{"formula": "Zn₄S₂SeTe", "sg": "P3m1", "xc": "PET-OMat-S (machine-learned potential)", "elastic stiffness constant C44 [GPa]": 21.66, "isotropic Poisson ratio (VRH)": 0.297, "polycrystalline longitudinal sound velocity [km s⁻¹]": 4.376, "polycrystalline shear wave velocity [km s⁻¹]": 2.352, "Debye temperature Θ_D from the average sound velocity [K]": 273.6}
{"formula": "InAuCuSn", "sg": "P3m1", "xc": "MACE-MPA-0 (machine-learned potential)", "elastic stiffness constant C44 [GPa]": 26.04, "isotropic Poisson ratio (VRH)": 0.376, "polycrystalline longitudinal sound velocity [km s⁻¹]": 3.141, "polycrystalline shear wave velocity [km s⁻¹]": 1.401, "Debye temperature Θ_D from the average sound velocity [K]": 169.8}
{"formula": "CdMgSn₂O₆", "sg": "R3", "xc": "MACE-MPA-0 (machine-learned potential)", "elastic stiffness constant C44 [GPa]": 42.42}
{"formula": "Sr₂VPtO₆", "sg": "P4/mmm", "xc": "PET-OMat-S (machine-learned potential)", "elastic stiffness constant C44 [GPa]": 62.50}
{"formula": "spinel CdAl₂Se₄", "case": "keeping the CdCr₂Se₄ lattice", "xc": "PBE", "elastic stiffness constant C44 [GPa]": 43.15, "isotropic Poisson ratio (VRH)": 0.337, "polycrystalline longitudinal sound velocity [km s⁻¹]": 4.618, "polycrystalline shear wave velocity [km s⁻¹]": 2.291, "Debye temperature Θ_D from the average sound velocity [K]": 269.6}
{"formula": "In₆PAs₅", "sg": "P3m1", "xc": "MACE-MPA-0 (machine-learned potential)", "elastic stiffness constant C44 [GPa]": 18.71, "isotropic Poisson ratio (VRH)": 0.326, "empirically estimated Vickers hardness [GPa]": 3.274, "polycrystalline longitudinal sound velocity [km s⁻¹]": 4.025, "polycrystalline shear wave velocity [km s⁻¹]": 2.043, "Debye temperature Θ_D from the average sound velocity [K]": 221.5}
{"formula": "AuYSe2", "sg": "P3m1", "xc": "SevenNet-0 (machine-learned potential)", "remark": "doubtful: it relaxed to a cell whose proportions differ from the given one's by over 8%", "elastic stiffness constant C44 [GPa]": 3.16, "isotropic Poisson ratio (VRH)": 0.352}
{"formula": "MoRu₂Al", "sg": "Fm3̄m", "xc": "r2SCAN", "elastic stiffness constant C44 [GPa]": 120.7, "isotropic Poisson ratio (VRH)": 0.339, "polycrystalline longitudinal sound velocity [km s⁻¹]": 6.386, "polycrystalline shear wave velocity [km s⁻¹]": 3.149, "Debye temperature Θ_D from the average sound velocity [K]": 436.0}
{"formula": "YAgSn", "sg": "P6̄2m", "xc": "PET-OMAD-S (machine-learned potential)", "elastic stiffness constant C44 [GPa]": 54.52, "isotropic Poisson ratio (VRH)": 0.276, "polycrystalline longitudinal sound velocity [km s⁻¹]": 4.097, "polycrystalline shear wave velocity [km s⁻¹]": 2.277, "Debye temperature Θ_D from the average sound velocity [K]": 266.8}
{"formula": "Ta4CN2", "sg": "I4/mmm", "xc": "PET-MAD-S 1.6 (machine-learned potential)", "elastic stiffness constant C44 [GPa]": 76.09, "isotropic Poisson ratio (VRH)": 0.308, "polycrystalline longitudinal sound velocity [km s⁻¹]": 5.078, "polycrystalline shear wave velocity [km s⁻¹]": 2.675, "Debye temperature Θ_D from the average sound velocity [K]": 388.7}
{"formula": "In2Ga2Se3Te", "sg": "P3m1", "xc": "MACE-MPA-0+D3(BJ) (machine-learned potential)", "elastic stiffness constant C44 [GPa]": 11.80}
{"formula": "Co6SnGeC2", "sg": "P4/mmm", "xc": "PET-OMat-S (machine-learned potential)", "elastic stiffness constant C44 [GPa]": 29.26}
{"formula": "Hg₂STe", "sg": "P3m1", "xc": "PBEsol", "remark": "doubtful", "elastic stiffness constant C44 [GPa]": 10.67, "isotropic Poisson ratio (VRH)": 0.376, "polycrystalline longitudinal sound velocity [km s⁻¹]": 2.885, "polycrystalline shear wave velocity [km s⁻¹]": 1.287, "Debye temperature Θ_D from the average sound velocity [K]": 139.2}
{"formula": "BAs", "sg": "P63/mmc", "case": "at 3 GPa", "observed": "BAs (cubic, F-43m) at ambient pressure: Poisson's ratio = 0.22", "xc": "GFN1-xTB (tight binding)", "elastic stiffness constant C44 [GPa]": 8.96, "isotropic Poisson ratio (VRH)": 0.287}
{"formula": "Te", "sg": "P3₁21", "observed": "C44 = 30.94 GPa (single crystal), Poisson's ratio = 0.33 (hexagonal), longitudinal speed of sound = 2610 m/s, transverse speed of sound = 1.41 km/s (polycrystal, 98% dense, ultrasonic pulse-echo), Debye temperature = 153 K (trigonal)", "xc": "LDA", "remark": "doubtful", "elastic stiffness constant C44 [GPa]": 50.71, "isotropic Poisson ratio (VRH)": 0.239, "polycrystalline longitudinal sound velocity [km s⁻¹]": 3.338, "polycrystalline shear wave velocity [km s⁻¹]": 1.956, "Debye temperature Θ_D from the average sound velocity [K]": 205.5}
{"formula": "NbSiC₂", "sg": "P3m1", "xc": "PET-OMat-S (machine-learned potential)", "elastic stiffness constant C44 [GPa]": 12.72, "isotropic Poisson ratio (VRH)": 0.383}
{"formula": "MnFeAl₂", "sg": "P4/mmm", "xc": "PET-OMat-S (machine-learned potential)", "elastic stiffness constant C44 [GPa]": 128.0, "isotropic Poisson ratio (VRH)": 0.358, "polycrystalline longitudinal sound velocity [km s⁻¹]": 5.997, "polycrystalline shear wave velocity [km s⁻¹]": 2.818, "Debye temperature Θ_D from the average sound velocity [K]": 409.3}
{"formula": "Mg₂LaPd₉", "sg": "R3̄m", "xc": "PET-OMat-S (machine-learned potential)", "elastic stiffness constant C44 [GPa]": 16.67, "isotropic Poisson ratio (VRH)": 0.387, "polycrystalline longitudinal sound velocity [km s⁻¹]": 4.224, "polycrystalline shear wave velocity [km s⁻¹]": 1.815, "Debye temperature Θ_D from the average sound velocity [K]": 232.7}
{"formula": "CsRbCl₂", "sg": "P4/mmm", "xc": "SevenNet-l3i5+D3(BJ) (machine-learned potential)", "elastic stiffness constant C44 [GPa]": 8.16, "isotropic Poisson ratio (VRH)": 0.261, "polycrystalline longitudinal sound velocity [km s⁻¹]": 2.988, "polycrystalline shear wave velocity [km s⁻¹]": 1.700, "Debye temperature Θ_D from the average sound velocity [K]": 175.2}
{"formula": "LiHf₅", "sg": "P6̄2m", "xc": "SevenNet-0 (machine-learned potential)", "elastic stiffness constant C44 [GPa]": 17.32, "isotropic Poisson ratio (VRH)": 0.423, "polycrystalline longitudinal sound velocity [km s⁻¹]": 3.090, "polycrystalline shear wave velocity [km s⁻¹]": 1.125, "Debye temperature Θ_D from the average sound velocity [K]": 137.8}
{"formula": "Na₂TaNbO₆", "sg": "R3", "xc": "MACE-MPA-0+D3(BJ) (machine-learned potential)", "elastic stiffness constant C44 [GPa]": 30.11, "isotropic Poisson ratio (VRH)": 0.279, "polycrystalline longitudinal sound velocity [km s⁻¹]": 5.115, "polycrystalline shear wave velocity [km s⁻¹]": 2.833, "Debye temperature Θ_D from the average sound velocity [K]": 399.9}
{"formula": "Ge₃C", "sg": "P3m1", "xc": "PET-OMat-S (machine-learned potential)", "elastic stiffness constant C44 [GPa]": 43.78, "isotropic Poisson ratio (VRH)": 0.281, "empirically estimated Vickers hardness [GPa]": 6.322, "polycrystalline longitudinal sound velocity [km s⁻¹]": 5.029, "polycrystalline shear wave velocity [km s⁻¹]": 2.777, "Debye temperature Θ_D from the average sound velocity [K]": 354.3}
{"formula": "InGaN₂", "sg": "P4/mmm", "case": "keeping the InScN₂ lattice", "xc": "PBEsol", "elastic stiffness constant C44 [GPa]": 131.5}
{"formula": "Ag₂TiMoO₆", "sg": "P4/mmm", "xc": "CHGNet 0.3.0 (machine-learned potential)", "elastic stiffness constant C44 [GPa]": 42.84, "isotropic Poisson ratio (VRH)": 0.334, "polycrystalline longitudinal sound velocity [km s⁻¹]": 6.300, "polycrystalline shear wave velocity [km s⁻¹]": 3.148, "Debye temperature Θ_D from the average sound velocity [K]": 457.7}
{"formula": "TaCu", "sg": "R3̄m", "xc": "MACE-MPA-0 (machine-learned potential)", "elastic stiffness constant C44 [GPa]": 43.89, "isotropic Poisson ratio (VRH)": 0.388, "polycrystalline longitudinal sound velocity [km s⁻¹]": 3.743, "polycrystalline shear wave velocity [km s⁻¹]": 1.601, "Debye temperature Θ_D from the average sound velocity [K]": 217.2}
{"formula": "Y₂GeMoS₈", "sg": "I4̄m2", "xc": "PET-OMat-S (machine-learned potential)", "elastic stiffness constant C44 [GPa]": 22.34}
{"formula": "In₃PAs₂", "sg": "P3m1", "xc": "GFN1-xTB (tight binding)", "elastic stiffness constant C44 [GPa]": 13.49, "isotropic Poisson ratio (VRH)": 0.373, "empirically estimated Vickers hardness [GPa]": 2.411, "polycrystalline longitudinal sound velocity [km s⁻¹]": 3.865, "polycrystalline shear wave velocity [km s⁻¹]": 1.739, "Debye temperature Θ_D from the average sound velocity [K]": 193.4}
{"formula": "In₂TeSe", "sg": "R3m", "xc": "rVV10", "elastic stiffness constant C44 [GPa]": 10.02, "isotropic Poisson ratio (VRH)": 0.281}
{"formula": "FePt₉", "sg": "P6̄m2", "xc": "EAM (force field)", "elastic stiffness constant C44 [GPa]": 45.67}
{"formula": "In₂GaAs₃", "sg": "P3m1", "xc": "r2SCAN", "elastic stiffness constant C44 [GPa]": 29.06, "isotropic Poisson ratio (VRH)": 0.273, "empirically estimated Vickers hardness [GPa]": 4.933, "polycrystalline longitudinal sound velocity [km s⁻¹]": 4.378, "polycrystalline shear wave velocity [km s⁻¹]": 2.448, "Debye temperature Θ_D from the average sound velocity [K]": 271.8}
{"formula": "Ti2Nb3VN6", "sg": "P3m1", "xc": "SevenNet-l3i5 (machine-learned potential)", "elastic stiffness constant C44 [GPa]": 110.1}
{"formula": "Mg₄ZnO₅", "sg": "I4/mmm", "xc": "rigid-ion Morse (force field)", "elastic stiffness constant C44 [GPa]": 108.4, "isotropic Poisson ratio (VRH)": 0.251, "polycrystalline longitudinal sound velocity [km s⁻¹]": 8.510, "polycrystalline shear wave velocity [km s⁻¹]": 4.910, "Debye temperature Θ_D from the average sound velocity [K]": 768.1}